{"formula": "orthorhombic intermetallic FeNiBi2", "sg": "Cmmm, no. 65", "xc": "DFT (LDA)", "net spin moment [μ_B/atom]": 0.61}
{"formula": "hexagonal boron arsenide (BAs)", "sg": "P63/mmc, no. 194", "xc": "DFT (LDA)", "mean atomic volume [A^3/atom]": 17.5, "observed": "BAs (F-43m): volume = 13.63 Å³/atom (diffraction)"}
{"formula": "cubic vanadium monohydride (VH)", "sg": "Fm-3m, no. 225", "case": "on the lattice of NiH", "xc": "PET-OMat-S (machine-learned potential)", "elastic tensor component C11 [GPa]": 468.3, "elastic tensor component C12 [GPa]": 469.7, "elastic tensor component C44 [GPa]": -130.8}
{"formula": "cubic Mn3Ni2Si (manganese nickel silicide)", "sg": "Fd-3m, no. 227", "case": "+1% biaxial strain in the (001) plane", "xc": "r2SCAN+rVV10", "average DOS within approximately ±0.4 eV of the Fermi level [states/eV per atom]": 0.368, "spin polarisation in the vicinity of the Fermi level [%]": 7.95, "highest spin moment of any atom [Bohr magnetons]": 3.619}